{"compound": "AlAuO2", "space_group": "R-3m, #166", "method": "PBE", "elastic constant C33 [GPa]": 447.4, "elastic constant C44 [GPa]": 35.70, "Poisson's ratio (Hill average)": 0.316, "longitudinal speed of sound in a polycrystal [km/s]": 5.390, "transverse speed of sound in a polycrystal [km/s]": 2.794, "elastic Debye temperature [K]": 412.8}
{"compound": "wurtzite CdTe", "space_group": "P63mc, #186", "system": "started as Cmc21", "method": "LDA", "elastic constant C33 [GPa]": 78.54, "elastic constant C44 [GPa]": 12.25, "energy relative to the wurtzite structure [meV/atom]": 0.00, "Poisson's ratio (Hill average)": 0.355, "longitudinal speed of sound in a polycrystal [km/s]": 3.308, "transverse speed of sound in a polycrystal [km/s]": 1.568, "experiment": "CdTe (F-43m): longitudinal speed of sound = 3.08 km/s; CdTe (zincblende, F-43m): Poisson's ratio = 0.41, transverse speed of sound = 1.7 km/s (300 K)"}
{"compound": "ordered W0.5Mo0.5Te2", "space_group": "P-6m2, #187", "method": "rVV10", "elastic constant C33 [GPa]": 50.29, "elastic constant C44 [GPa]": 16.76, "Poisson's ratio (Hill average)": 0.221}
{"compound": "Hf2MgCaP4", "space_group": "P4/mmm, #123", "method": "r2SCAN", "elastic constant C33 [GPa]": 253.9, "elastic constant C44 [GPa]": 54.85, "Poisson's ratio (Hill average)": 0.233, "longitudinal speed of sound in a polycrystal [km/s]": 5.741, "transverse speed of sound in a polycrystal [km/s]": 3.388, "elastic Debye temperature [K]": 416.5}
{"compound": "stishovite (SiO2)", "method": "PBEsol", "elastic constant C33 [GPa]": 714.5, "elastic constant C44 [GPa]": 239.0, "Poisson's ratio (Hill average)": 0.210, "longitudinal speed of sound in a polycrystal [km/s]": 11.61, "transverse speed of sound in a polycrystal [km/s]": 7.032, "elastic Debye temperature [K]": 1164, "experiment": "C33 = 776 GPa (stishovite (rutile structure), 298 K), C44 = 252 GPa (stishovite (rutile structure), 298 K), Poisson's ratio = 0.204 (ultrasonic sound velocities), longitudinal speed of sound = 11.7 km/s (stishovite, 298 K, isotropic average from elastic moduli), transverse speed of sound = 7.16 km/s (stishovite, 300 K), Debye temperature = 1217 K (stishovite, from elastic constants, from room-temperature mean sound velocity)"}
{"compound": "Al6WTa", "space_group": "P4/mmm, #123", "method": "PBEsol", "elastic constant C33 [GPa]": 288.4, "elastic constant C44 [GPa]": 108.0, "Poisson's ratio (Hill average)": 0.242, "longitudinal speed of sound in a polycrystal [km/s]": 6.098, "transverse speed of sound in a polycrystal [km/s]": 3.560, "elastic Debye temperature [K]": 474.2}
{"compound": "Pb4MgSnTe6", "space_group": "P-3m1", "system": "on the lattice of Pb4CdSnTe6", "method": "PBE", "elastic constant C33 [GPa]": 59.03, "elastic constant C44 [GPa]": 30.28}
{"compound": "Al2InAs3", "space_group": "P3m1, #156", "method": "r2SCAN", "elastic constant C33 [GPa]": 139.2, "elastic constant C44 [GPa]": 33.74, "Poisson's ratio (Hill average)": 0.265, "Vickers hardness (empirical estimate) [GPa]": 5.822, "longitudinal speed of sound in a polycrystal [km/s]": 5.220, "transverse speed of sound in a polycrystal [km/s]": 2.953}
{"compound": "Bi3Te2O", "space_group": "P-3m1, #164", "method": "PBE+D3(BJ)", "elastic constant C33 [GPa]": 79.21, "elastic constant C44 [GPa]": 19.24}
{"compound": "ordered Ga0.6In0.4N", "space_group": "R-3m, #166", "method": "PBE", "elastic constant C33 [GPa]": 401.2, "elastic constant C44 [GPa]": 100.7, "Poisson's ratio (Hill average)": 0.281, "longitudinal speed of sound in a polycrystal [km/s]": 6.370, "transverse speed of sound in a polycrystal [km/s]": 3.517, "elastic Debye temperature [K]": 524.1}
{"compound": "Ti3LiS6", "space_group": "P-3m1, #164", "method": "PBE+D3(BJ)", "elastic constant C33 [GPa]": 77.27, "elastic constant C44 [GPa]": 24.25, "Poisson's ratio (Hill average)": 0.203}
{"compound": "LiInSe", "space_group": "P4/mmm, #123", "method": "PBE", "elastic constant C33 [GPa]": 105.5, "elastic constant C44 [GPa]": 4.21, "Poisson's ratio (Hill average)": 0.288}
{"compound": "B2NP", "space_group": "R3m, #160", "method": "LDA", "elastic constant C33 [GPa]": 630.5, "elastic constant C44 [GPa]": 185.4}
{"compound": "1T-HfS2", "space_group": "P-3m1", "method": "PBE+D3(BJ)", "elastic constant C33 [GPa]": 44.17, "elastic constant C44 [GPa]": 12.21, "Poisson's ratio (Hill average)": 0.211}
{"compound": "GaBP2", "space_group": "R3m, #160", "method": "LDA", "elastic constant C33 [GPa]": 294.0, "elastic constant C44 [GPa]": 76.44, "Poisson's ratio (Hill average)": 0.209, "Vickers hardness (empirical estimate) [GPa]": 12.62, "longitudinal speed of sound in a polycrystal [km/s]": 7.682, "transverse speed of sound in a polycrystal [km/s]": 4.657}
{"compound": "SnZrSr2O6", "space_group": "P4/mmm, #123", "method": "PBE", "elastic constant C33 [GPa]": 288.8, "elastic constant C44 [GPa]": 76.82}
{"compound": "ScN", "space_group": "P63mc", "system": "on the lattice of InN", "method": "LDA", "elastic constant C33 [GPa]": 135.3, "elastic constant C44 [GPa]": 59.99, "Poisson's ratio (Hill average)": 0.287, "longitudinal speed of sound in a polycrystal [km/s]": 7.424, "transverse speed of sound in a polycrystal [km/s]": 4.061, "elastic Debye temperature [K]": 545.3, "experiment": "unstrained ScN (Fm-3m): Debye temperature = 721 K"}
{"compound": "ordered Mg0.5Cd0.5Te", "space_group": "I-42d, #122", "method": "LDA", "elastic constant C33 [GPa]": 54.39, "elastic constant C44 [GPa]": 18.12}
{"compound": "CuPt-ordered Ga0.5Al0.5As", "method": "LDA", "elastic constant C33 [GPa]": 151.0, "elastic constant C44 [GPa]": 35.13}
{"compound": "GaP", "space_group": "P63mc", "system": "on the lattice of GaAs", "method": "PBE", "elastic constant C33 [GPa]": 109.6, "elastic constant C44 [GPa]": 36.86, "Poisson's ratio (Hill average)": 0.101, "longitudinal speed of sound in a polycrystal [km/s]": 5.212, "transverse speed of sound in a polycrystal [km/s]": 3.471, "elastic Debye temperature [K]": 393.0, "experiment": "unstrained GaP (F-43m): Poisson's ratio = 0.31 (single crystal), longitudinal speed of sound = 6.3 km/s, transverse speed of sound = 3.75 km/s; unstrained GaP (cubic, F-43m): Debye temperature = 445 K (300 K)"}
{"compound": "wurtzite AlSb", "method": "RPBE+D3", "elastic constant C33 [GPa]": 113.2, "elastic constant C44 [GPa]": 23.46}
{"compound": "CdZnTe2", "space_group": "P3m1", "method": "PBEsol", "elastic constant C33 [GPa]": 86.74, "elastic constant C44 [GPa]": 14.71, "Poisson's ratio (Hill average)": 0.326, "longitudinal speed of sound in a polycrystal [km/s]": 3.425, "transverse speed of sound in a polycrystal [km/s]": 1.739, "elastic Debye temperature [K]": 184.7}
{"compound": "GeSSe", "space_group": "P3m1, #156", "method": "PBE+D3(BJ)", "elastic constant C33 [GPa]": 32.93}
{"compound": "ordered LuIn0.5Ga0.5O3", "space_group": "P-6m2, #187", "method": "PBEsol", "elastic constant C33 [GPa]": 233.1, "elastic constant C44 [GPa]": 81.59}